ScGaO3 in R32, +2.4% biaxial strain in the (0001) plane, other dimensions held
functional: SevenNet-l3i5 (machine-learned potential)
total energy per atom referenced to zero strain: 17.23 meV/atom
mean in-plane stress (negative in compression): 9.938 GPa

L12 PtNi3 in Pm-3m, at 6 GPa
functional: PBE
remark: without LO-TO splitting
maximum zone-center phonon frequency (no LO-TO splitting): 264 cm⁻¹

Hf2CN in R-3m
functional: r2SCAN
V/N: 12.0 Å³ per atom

perovskite NaWO3
functional: PBE
V/N: 12.0 Å³ per atom
lab value: volume = 11.41 Å³/atom (diffraction)

monoclinic ordered Ta0.4Nb0.6N in C2/m, no. 12
functional: AM05
N(E) within ~0.2 eV of EF: 0.392 states/eV per atom

wurtzite BP, +2% biaxial strain in (0001), no Poisson relaxation
functional: PBE
total (electronic + ionic) dielectric constant: 9.2
lab value: unstrained BP (F-43m): static permittivity = 11

CsCl-type CsBr in Pm-3m, no. 221, +1.2% biaxial strain parallel to (110)
functional: PBEsol
computed electronic band gap: 4.35 eV
lab value: unstrained CsBr (Pm-3m): band gap = 7.3 eV

NaIn in Pmmn, on the lattice of NaCd
functional: PW91
N(E) within ~0.2 eV of EF: 0.364 states/eV per atom

tetragonal ordered CdS0.4Se0.4Te0.2 in I-4m2, no. 119, -1.5% uniaxial strain parallel to [001]
functional: PBEsol
mean lateral strain ε_lat: 0.615 %

monoclinic ordered MoSSe0.25Te0.75 in Pm, no. 6, +0.5% biaxial strain parallel to (001)
functional: PBE+D3(BJ)
me*: 0.68 m₀

hexagonal ordered W0.8Mo0.2N in P-6m2, no. 187, -0.8% biaxial strain parallel to (0001)
functional: PET-MAD-S 1.6 (machine-learned potential)
total energy per atom referenced to zero strain: 2.316 meV/atom
mean in-plane stress (negative in compression): -4.707 GPa

ScLuTa2O8 in P2
functional: PBEsol
remark: doubtful: it includes the strain energy of another functional's geometry
enthalpy of formation: -3.33 eV atom⁻¹

trigonal AlB3N3As in P3m1, no. 156
functional: PBE+D3(BJ)
N(E) within ~0.2 eV of EF: 0.108 states/eV per atom

Gd2TiN3 in Immm
functional: PBEsol
N(E) within ~0.2 eV of EF: 0.290 states/eV per atom
electron spin polarization in an energy window around EF: -28.55 %
maximum site-projected spin moment: 6.755 Bohr magnetons

trigonal MgCo7O8 in P3m1, no. 156, +1.5% uniaxial strain parallel to [0001]
functional: PBE
remark: not the ground state
magnetic moment per atom: 1.31 μB per atom

GeSi2N4 in Pm
functional: GFN1-xTB (tight binding)
hole effective mass (harmonic mean over directions): 1.974 m₀

rhombohedral GeSnPCl in R3m, no. 160
functional: PET-OMat-S (machine-learned potential)
remark: doubtful: it relaxed to a cell whose proportions differ from the given one's by over 8%
V/N: 25.6 Å³ per atom

tetragonal ordered Hf0.5Ti0.5GeO4 in I-4m2, no. 119
functional: optB88-vdW
remark: doubtful: it includes the strain energy of another functional's geometry
enthalpy of formation: -2.65 eV atom⁻¹

In4GaAs3Sb2 in Cm, +0.8% biaxial strain in the (010) plane
functional: PBEsol
total energy per atom referenced to zero strain: 1.142 meV/atom
mean in-plane stress (negative in compression): 0.799 GPa

orthorhombic CdSnHg2S4 in Pmmm, no. 47
functional: PET-MAD-S 1.6 (machine-learned potential)
minimum optical phonon frequency ω_min at the Γ point (imaginary modes negative): -74.85 cm⁻¹

tetragonal ordered BaSe0.5S0.5 in P4/mmm, no. 123, +3.6% biaxial strain parallel to (001)
functional: MACE-MPA-0+D3(BJ) (machine-learned potential)
total energy per atom referenced to zero strain: 26.46 meV/atom
mean in-plane stress (negative in compression): 3.130 GPa

AgCd2CCl in Pmm2, P4mm order
functional: r2SCAN+D3(BJ)-ATM
V/N: 18.3 Å³ per atom

rhombohedral LiHF2 in R-3m, no. 166
functional: PBE
calculated density: 2.147 g cm⁻³
average nearest-neighbor distance ⟨dNN⟩: 1.373 angstrom
length of lattice vector a: 3.049 angstrom
lattice parameter c: 13.24 angstrom
mean Li-site bond distance (CN = 6): 2.055 angstrom
lab value: density = 2.22 g/cm³, a = 3.003, c = 13.186 Å (CsCl2I type)

hexagonal MgBi in P-6m2, no. 187, -1% biaxial strain parallel to (0001)
functional: PBE
N(E) within ~0.2 eV of EF: 0.520 states/eV per atom
average vF: 10.36 10⁵ m/s